zinc ruthenium arsenide ZnRuAs (P4/nmm) | HSEsol | bulk modulus: 158 GPa
WN₂ (tungsten dinitride) (Fd-3m), +1.2% isotropic strain within the (001) plane | DD-r²SCANH | computed smallest direct gap: 1.246 eV
NbWMo₄ intermetallic (Cmm2) | HSE06 | formation energy: -0.04 eV per atom
tetragonal copper nitroprusside (CuFeC₅N₆O), +1.2% isotropic strain within the (001) plane | PBEsol | computed band gap: 0.96 eV
YMn₂Pb₂ intermetallic (I4/mmm) | BEEF-vdW (remark: not the ground state) | volume: 24.6 Å³ per atom
Si₃CGe₂ (I-4m2), -3.6% axial strain along [110] at fixed cross-section | r²SCAN+rVV10 | density of states within about 0.2 eV of the Fermi level: 0.057 states/eV per atom | energy relative to the unstrained cell: 13.22 meV/atom | uniaxial stress, positive in tension: -6.954 GPa
SrCaCdAsSb (Cmc21), +2% uniaxial strain along [100], other dimensions held | HSE06 | mean distance to the nearest neighbour: 2.909 Å | shortest distance from Sb to its first shell of neighbours: 2.949 Å | longest distance from Sb to its first shell of neighbours: 3.427 Å
CoNi3F4Br4 (Cm) | r²SCAN+rVV10 (remark: not the ground state) | magnetic moment: 0.75 μB per atom
NbTi₂Ge₂Si₄ (C222) | MACE-MPA-0 (machine-learned potential) | shear modulus (Hill average): 116.1 GPa | Young's modulus (Hill average): 284.9 GPa | Poisson's ratio (Hill average): 0.227 | longitudinal speed of sound in a polycrystal: 7.684 km/s | transverse speed of sound in a polycrystal: 4.565 km/s | elastic Debye temperature: 613.2 K
Rb₄H₄TeSSe₂ (Cm), in the unit cell of Cs₄H₄TeSSe₂ | PBEsol | computed smallest direct gap: 2.378 eV
titanium ruthenium cobalt phosphide TiRuCoP₂ (I-4m2) | PBEsol | bulk modulus: 222 GPa
TiZrHfTeS₅ (P1) | rVV10 | hole mass (harmonic mean over directions): 0.409 m_e | highest zone-centre vibration of the computed cell: 312.8 cm⁻¹ | energy of mixing from HfZrTiS6 and HfZrTiTe6 in the P312 structure: 10.66 meV/atom
TaNbCN (R3m) | PBEsol | phonon-limited resistivity at 300 K: 21.1 μΩ cm
ScSe (scandium monoselenide) (P6₃mc) | HSE06 | computed band gap: 0.00 eV
β-tin, +1.2% isotropic strain within the (100) plane | HSEsol | density of states within about 0.2 eV of the Fermi level: 0.417 states/eV per atom | mean Fermi velocity: 14.14 10⁵ m/s
AlGaPSb (Pmc2₁) | PET-OMAD-S (machine-learned potential) | bulk modulus: 62 GPa
In4AlSb5 (I-4) | PET-MAD-S 1.6 (machine-learned potential) | elastic constant C44: 28.84 GPa | Poisson's ratio (Hill average): 0.292 | Vickers hardness (empirical estimate): 3.238 GPa | longitudinal speed of sound in a polycrystal: 3.681 km/s | transverse speed of sound in a polycrystal: 1.996 km/s | elastic Debye temperature: 205.1 K
SrTiO₃ (strontium titanate) (R-3) | HSE06+BSE | binding energy of the lowest direct exciton: 1.045 eV | energy of the lowest bright exciton: 4.422 eV | refractive index at 589 nm with excitons: 2.183; vs experiment: SrTiO3 (Pm-3m): refractive index = 2.417 (at 580 nm)
GaIn₄As₃Sb₂ (R3m) | PET-OMAD-S (machine-learned potential) | lowest optical phonon at the zone centre (negative if imaginary): 26.39 cm⁻¹
MgYCu₄ intermetallic (F-43m) | r2SCAN | phonon-limited resistivity at 300 K: 13.7 μΩ cm
ordered Ga₀.₅Al₀.₅N (R-3m), under uniaxial strain of +2.4% in the [11-20] direction | r2SCAN | lowest optical phonon at the zone centre (negative if imaginary): 176.0 cm⁻¹ | mean lattice thermal conductivity at 300 K: 16.02 W/(m K) | lattice thermal conductivity along the c axis at 300 K: 16.50 W/(m K) | mean lattice thermal conductivity at 300 K with a single isotope of each element: 16.13 W/(m K)
Ga4N2AsSb (Pmm2) | SCAN | density of states within about 0.4 eV of the Fermi level: 0.175 states/eV per atom
strontium iridium hydride Sr₂IrH₅ (I4mm), under uniaxial strain of +1.2% in the [001] direction | r2SCAN | computed band gap: 0.83 eV
Rb2TaF4 (I4/mmm), on the lattice of Rb2VF4 | PBEsol | density of states within about 0.4 eV of the Fermi level: 0.623 states/eV per atom | highest zone-centre vibration of the computed cell: 561.4 cm⁻¹
ordered Al₀.₅In₀.₅N (P-4m2) | PBEsol+D4 | computed smallest direct gap: 1.170 eV; vs experiment: Al0.5In0.5N (alloy, wurtzite, P63mc): optical gap = 2.56 eV (film, sputtered on sapphire, degenerate n-type 10^20-10^21 cm-3, Burstein-Moss shifted)
Ta₄Nb₂V intermetallic (Cmmm) | PBEsol | computed band gap: 0.00 eV
PtAgCu₂ intermetallic (P4mm) | r2SCAN | volume: 13.8 Å³ per atom
Ta3VC2 (Pm) | PET-OMAD-S (machine-learned potential) | bulk modulus: 228 GPa
NaH2N (Pmmn) | PBEsol (remark: without LO-TO splitting) | highest zone-center phonon: 3350 cm⁻¹; vs experiment: NaH2N (Fddd): highest zone-centre phonon = 3258 cm⁻¹ (powder, 295 K, Raman spectroscopy)
lithium calcium iodide Li₂CaI₄ (Cmmm) | PBEsol | transverse speed of sound in a polycrystal: 1.561 km/s | elastic Debye temperature: 163.4 K
ordered Sn₀.₁₂₅Ge₀.₁₂₅Si₀.₇₅ (Pm) | r²SCAN50+SOC (remark: doubtful) | computed band gap: 2.30 eV
hafnium iron nickel silicide HfFeNiSi₂ (I-4m2) | optPBE-vdW | lowest optical phonon at the zone centre (negative if imaginary): 127.8 cm⁻¹